First-principles data

DFT-PBEsol gives tetragonal TiZrCN [P4/mmm, tetragonal] a formation energy of -1.36 eV/atom. PBEsol+D3 predicts that Ga substituting for C in SiCO4 [P21] (1 in 4) has a net spin moment of the cell of 1 μB and a largest spin moment on one atom of 0.267 μB. DFT-PBEsol predicts that monoclinic CoNiGeSi [P21/m, monoclinic] has a lattice constant a of 5.258 Å, a lattice constant b of 3.204 Å, a lattice constant c of 5.842 Å, a density of 7.369 g/cm³, a mean distance to the nearest neighbour of 2.285 Å and a β of the conventional cell of 90.17 °. DFT (LDA) gives rhombohedral cesium germanium chloride (remark: doubtful) a volume of 27.5 Å³/atom. AM05 predicts that trigonal ordered In0.5Ga0.5N [P3m1, trigonal] has a calculated smallest direct gap of 0.361 eV. In the lab, In0.5Ga0.5N (alloy, wurtzite, P63mc) shows a band gap of 1.75 eV (film, 295 K, optical absorption). r2SCAN+rVV10 predicts that a (010)-oriented surface of orthorhombic TaW [Cmme, orthorhombic] (11.5 Å film) (remark: doubtful: it includes the strain energy of another functional's geometry) has a surface energy of 3.27 J/m2. PBE+D3(BJ) predicts that monoclinic WMo2VS3O5 [Cm, monoclinic] has an energy of mixing from WMo2VS8 and WMo2VO8 in the Cm structure of 52.84 meV/atom. WC predicts that neutral Pd on the Se site (next to 2 Pd and 2 Ta) in a sheet of PdTa2Se5 (32-atom cell) has a calculated gap between filled and empty levels of 0.000 eV. rev-vdW-DF2 predicts that a neutral missing Si atom (9-fold site) in trigonal WRuSi [P31m, trigonal] (27-atom cell) (remark: doubtful: the average over energy may be far from the value at the Fermi level itself, and can even change the other way) has a density of states within about 0.4 eV of the Fermi level of 0.851 states/eV per atom. DFT (LDA) predicts that a (110)-oriented surface of orthorhombic ordered In0.25Al0.75 [Pmmm, orthorhombic] (4.8 Å film) (remark: doubtful: it includes the strain energy of another functional's geometry) has a surface energy of 0.81 J/m2. HSE03 gives a (110)-oriented surface of cubic Li3As (lithium arsenide) [Fm-3m, cubic] (15.2 Å film) a calculated smallest direct gap of 1.588 eV. DFT-PBEsol gives a Pt dopant on an Ag site in tetragonal Zr2AgCuSi4 [P-4m2, tetragonal] (1 in 4) a density of states within about 0.4 eV of the Fermi level of 0.392 states/eV per atom. DFT-PBEsol predicts that a (110)-oriented surface of tetragonal Ni2ZnGa [P4/mmm, tetragonal] (6.1 Å film) has a density of states within about 0.2 eV of the Fermi level of 0.512 states/eV per atom. DFT-PBEsol gives a (111)-oriented slab of NiAs2 (nickel diarsenide) (about 10 Å thick) a work function of 4.81 eV. DFT-PBE gives In2GaAlP4 [P3m1] a lattice constant a of 4.044 Å and a lattice constant c of 13.35 Å. DFT-PBEsol predicts that a Sb dopant on a Ge site in orthorhombic ordered Ge0.25Si0.75O2 [Immm, orthorhombic] (1 in 4) (remark: doubtful: it includes the strain energy of another functional's geometry) has a substitution energy of 4.06 eV. DFT-PBEsol gives tetragonal ordered LiTa0.5Nb0.5O3 [I4mm, tetragonal] a density of 5.163 g/cm³, a mean distance to the nearest neighbour of 1.937 Å, a lattice constant a of 5.533 Å, a lattice constant c of 8.061 Å, a mean distance from Nb to its 5 nearest neighbours of 1.945 Å and a mean distance from Ta to its 5 nearest neighbours of 1.949 Å. DFT-PBEsol gives rhombohedral InGaS3 [R32, rhombohedral] a shear modulus (Hill average) of 29.05 GPa, a Young's modulus (Hill average) of 78.64 GPa, an elastic constant C11 of 142.2 GPa and an elastic constant C12 of 81.13 GPa. PBE0 predicts that trigonal ordered In0.5Ga0.5S0.25Te0.75 [P3m1, trigonal] has a calculated widest gap near the Fermi level of 1.606 eV and a calculated gap between filled and empty levels of 1.606 eV. DFT-PBEsol gives a (001)-oriented surface of PdF2-type magnesium fluoride (9.9 Å film) a surface energy of 0.87 J/m2. DFT-PBE gives the (010) surface of HfTa2NbO8 [Imm2] (3.5 Å film) a surface energy of 1.07 J/m2. rVV10 gives a two-dimensional (2D) nanosheet of 3R-molybdenum diselenide [R3m, rhombohedral] (1 layer) an electron affinity of 4.06 eV. DFT-PBE predicts that tetragonal ordered KBr0.5Cl0.5 [P4/mmm, tetragonal] has an energy of mixing from KCl and KBr in the Pm-3m structure of 8.448 meV/atom. DFT-PBEsol predicts that a (010)-oriented surface of orthorhombic Fe3Co2 [Fmmm, orthorhombic] (7.9 Å film) has a work function of 5.05 eV.